Calculated properties

[B3PW91] ordered ZnIn₀.₅Al₁.₅O₄ (R-3m): calculated min. direct gap = 5.029 eV
[DFT-PBEsol] ordered Mg₀.₅Cd₀.₅S₀.₂₅Te₀.₇₅ (Cm), at 1 gigapascals: calculated min. direct gap = 1.247 eV
[GW (G₀W₀@r²SCAN)] SrS (R3m): calculated min. direct gap = 4.821 eV [experiment: SrS (phase not stated): smallest direct gap 4.83 eV (2 K, at X)]
[DFT-HSE06] SnC (P4₂/mnm): calculated min. direct gap = 1.857 eV
[TASK] InGa2P3 (I-4m2), +3% biaxial strain in the (001) plane: calculated min. direct gap = 1.947 eV
[DFT-HSE06] ordered Ge₀.₁₂₅Si₀.₈₇₅ (P-4m2), +1.5% (001) biaxial strain: calculated min. direct gap = 1.030 eV
[DFT-r2SCAN] Cs2NaLuCl6 double perovskite (Fm-3m): calculated min. direct gap = 5.997 eV
[DFT-PBEsol] NaNO₃ (Pmmn): calculated min. direct gap = 3.157 eV
[HSE06+D3(BJ)] Sc3AsS2Se4 (Cm): calculated min. direct gap = 1.557 eV
[BEEF-vdW] SnCd₄Se₅ (Imm2): calculated min. direct gap = 1.171 eV
[DFT-HSE06] Sc2InN3 (I4/mmm), +2.25% biaxial strain in the (001) plane, other dimensions held: calculated min. direct gap = 1.697 eV
[r²SCAN+SOC] NaTlI2 (R3m): calculated min. direct gap = 2.824 eV
[DFT-r2SCAN] ordered In₀.₂Sc₀.₂Al₀.₆N (R3m), uniaxial strain ∥ [0001]: -2.4%: calculated min. direct gap = 2.179 eV
[DFT-HSE06] B5P3AsSb (R3m): calculated min. direct gap = 2.481 eV, direction-averaged hole mass m_h (harmonic mean) = 0.321 m_e
[DFT-PBEsol] GaP (P4₂/mnm): calculated min. direct gap = 1.281 eV [experiment: GaP (F-43m): smallest direct gap 2.76 eV (E0 transition)]
[LMBJ] ordered Al₁.₅Ga₀.₅O₃ (Pc): calculated min. direct gap = 6.577 eV [experiment: Al1.5Ga0.5O3 (alloy, R-3c): band gap 7.88 eV (film, XPS energy-loss onset)]
[DFT-HSE06] ordered BeTe₀.₂₅Se₀.₇₅ (Amm2): calculated min. direct gap = 3.499 eV
[HSE06+D3(BJ)] TiHf₂Se₃S₃ (P1), at 1.5 gigapascals: calculated min. direct gap = 1.363 eV
[LAK] ScCuS₂ (I-42d), in the unit cell of CuInS₂: calculated min. direct gap = 1.569 eV [experiment: unstrained ScCuS2 (P3m1): smallest direct gap 2.3 eV (optical absorption)]
[HSE12s] InOs₂Ta (Fm-3m) (remark: doubtful): calculated min. direct gap = 1.143 eV
[HSE06+D3] 4H-SnS₂, shear strain of +2.25% between the [1-100] and [11-20] directions: calculated min. direct gap = 2.516 eV, strain energy per atom = 1.818 meV per atom, shearing stress = 1.093 GPa [experiment: unstrained SnS2 (CdI2 type (C6), P-3m1): smallest direct gap 2.88 eV (direct transition, optical absorption)]
[DFT-HSE06] SnThCs₂S₄ (P2/m): calculated min. direct gap = 2.283 eV
[GW (G₀W₀@r²SCAN)] Ga₃CuAs₂Te₂ (P-4m2), -0.5% (110) biaxial strain: calculated min. direct gap = 0.730 eV
[DFT-r2SCAN] ordered Ga₀.₅Al₀.₅BN₂ (Cm), -1.6% (100) biaxial strain: calculated min. direct gap = 4.606 eV
[DFT-HSE06] Ba₃As₂Sb (P-62m): calculated min. direct gap = 1.072 eV
[DFT-HSE06] K₆OPo₂ (P-3m1): calculated min. direct gap = 2.053 eV
[DFT-HSE06] Cd₂MgS₃ (P3m1): calculated min. direct gap = 2.556 eV
[PBEsol+SOC] IrKS₂ (R3m), uniaxial strain ∥ [0001]: -1.5%: calculated min. direct gap = 1.245 eV
[DD-r²SCANH] PbGe₂Br₆ (C2/m): calculated min. direct gap = 5.638 eV
[mBEEF] Li₂CsF₃ (I4/mmm): calculated min. direct gap = 8.633 eV
[DFT-HSE06] PtMgO₃ (Cmcm): calculated min. direct gap = 3.680 eV, direction-averaged hole mass m_h (harmonic mean) = 2.075 m_e
[DFT-PBEsol] CaSrNI (P6₃mc): calculated min. direct gap = 2.174 eV